PET-MAD-S 1.6 (machine-learned potential) gives ordered ZnS0.8Se0.2 [Imm2] a volume of 20.2 Å³ per atom.

SevenNet-0 (machine-learned potential) predicts that InGaAlAs3 [P3m1] has a volume of 25.6 Å³ per atom.

PBE+D3(BJ) gives MoSeTe [P-3m1] a volume of 21.9 Å³ per atom.

PBEsol predicts that wolframite-type nickel tungstate has a volume of 10.4 Å³ per atom. Experimentally, it has a volume of 10.65 Å³/atom (diffraction).

PBE+D3(BJ) predicts that 3R-niobium disulfide has a volume of 18.4 Å³ per atom.

vdW-DF-C09 predicts that Ge3Si [Cm] has a volume of 22.8 Å³ per atom.

MACE-MPA-0 (machine-learned potential) gives Al4InGa3N8 [P-4] a volume of 11.6 Å³ per atom.

PBE+D4 gives KNa2SbS4 [I-42m] a volume of 24.8 Å³ per atom.

SevenNet-0 (machine-learned potential) predicts that Ti3SiO8 [P-4m2] has a volume of 22.8 Å³ per atom.

PBEsol gives Sc6GaTe2 [P-62m] a volume of 21.7 Å³ per atom.

SevenNet-l3i5 (machine-learned potential) predicts that ordered PtGe0.5Si0.5 [Pmn21] has a volume of 16.2 Å³ per atom.

PBEsol gives cubic perovskite barium stannate a volume of 14.0 Å³ per atom. Experiment gives it a volume of 13.87 Å³/atom (diffraction).

PET-OMAD-S (machine-learned potential) predicts that alpha-CsCl [Pm-3m] has a volume of 33.5 Å³ per atom. As measured, it has a volume of 35.04 Å³/atom (diffraction).

LDA predicts that ordered SbCl1.5I1.5 [P31m] has a volume of 32.8 Å³ per atom.

PBE gives MgZn2O3 [Cmc21] a volume of 12.3 Å³ per atom.

PBEsol gives ordered NiGe0.5Si0.5 [P21] a volume of 11.9 Å³ per atom.

PET-OMat-S (machine-learned potential) gives iron vanadate-II (remark: not the ground state) a volume of 12.4 Å³ per atom. In experiments on it, the volume is 11.86 Å³/atom (diffraction).

PET-OMat-S (machine-learned potential) predicts that Sc3AlN4 [C2/m] has a volume of 10.8 Å³ per atom.

Stillinger-Weber (force field) gives Zn3SSe2 [P63mc] a volume of 21.9 Å³ per atom.

PBEsol+U predicts that ordered Mo0.5W0.5O3 [P4mm] has a volume of 13.9 Å³ per atom.

PBE gives Cs3BiSbBr9 [P3m1] a volume of 41.5 Å³ per atom.

r2SCAN predicts that Pb9Cd3SeS5Te6 [Cm] has a volume of 29.2 Å³ per atom.

PBEsol predicts that InAlAsBi [Pmm2] has a volume of 29.8 Å³ per atom.

PBEsol predicts that Ti3Co2PtGeSi2 [Amm2] has a volume of 13.5 Å³ per atom.